When As3Se4 in C2/m is calculated with r2SCAN+rVV10, the volume per atom is 23.1 Å³ per atom. When Sc7Ti4N12 in C2/m, No. 12 is calculated with r²SCAN, the volume per atom is 11.0 Å³ per atom. We ran r²SCAN on Ba2TaW3N9 in P63/m, No. 176 and found that its volume per atom is 16.6 Å³ per atom. We ran GGA-PBEsol on TlPt3O6 in Cmmm, No. 65 and found that its volume per atom is 12.2 Å³ per atom. We ran r2SCAN+rVV10 on IrAsSe in Pca21, No. 29 (no spin) and found that its volume per atom is 17.6 Å³ per atom. We ran r²SCAN on TcIrSi3 in Pna21, No. 33 and found that its volume per atom is 14.0 Å³ per atom. We ran rev-vdW-DF2 on InAsS3 in Cmc21, No. 36 and found that its volume per atom is 21.9 Å³ per atom. We ran r2SCAN+rVV10 on PbAlAsO6 in P312 and found that its volume per atom is 10.4 Å³ per atom. We ran r²SCAN on Ir2TiAl in I4/mmm, No. 139 and found that its volume per atom is 14.3 Å³ per atom. When strontium chlorate in P21, No. 4 is calculated with r²SCAN, the volume per atom is 16.0 Å³ per atom. When GaSnAsO6 in P312, No. 149 is calculated with r²SCAN, the volume per atom is 10.2 Å³ per atom. When AlCrF6 in R-3, No. 148 is calculated with r2SCAN+U, the volume per atom is 11.2 Å³ per atom. When Nb4Be2C5 in P-3m1, No. 164 is calculated with r²SCAN, the volume per atom is 10.1 Å³ per atom. In the lab, BaGe2 (I41/amd) shows a volume of 27.76 Å³/atom (diffraction). When ThSi2-type barium digermanide is calculated with r²SCAN, the volume per atom is 28.2 Å³ per atom. We ran r²SCAN on LiBa2UO4N in P4/mmm, No. 123 and found that its volume per atom is 16.4 Å³ per atom. We ran r²SCAN on Ni10Si2AsO16 in R-3m, No. 166 and found that its volume per atom is 9.5 Å³ per atom. When W4Fe5B6 in P4/mbm, No. 127 is calculated with r²SCAN, the volume per atom is 10.0 Å³ per atom. When Y2ZrO5 in Cmcm, No. 63 is calculated with r²SCAN, the volume per atom is 15.7 Å³ per atom. When W2SeS3 in P-6m2 is calculated with HSE06+D3, the volume per atom is 17.3 Å³ per atom. When ZnGaAlGeN4 in I-4, No. 82 is calculated with HSE, the volume per atom is 11.1 Å³ per atom. When Li2La2Se3 in R-3m is calculated with r2SCAN+rVV10, the volume per atom is 23.8 Å³ per atom. We ran r²SCAN on TiW5Re2 in R-3m, No. 166 and found that its volume per atom is 15.5 Å³ per atom. In experiments on HoNi2Si2 (I4/mmm), the volume is 14.77 Å³/atom (diffraction). When HoNi2Si2 in I4/mmm is calculated with r²SCAN, the volume per atom is 14.6 Å³ per atom. Measurements on Ca3SiO (Pnma) find a volume of 20.98 Å³/atom (diffraction). When orthorhombic inverse perovskite Ca3SiO in Pnma, No. 62 is calculated with r²SCAN, the volume per atom is 20.8 Å³ per atom.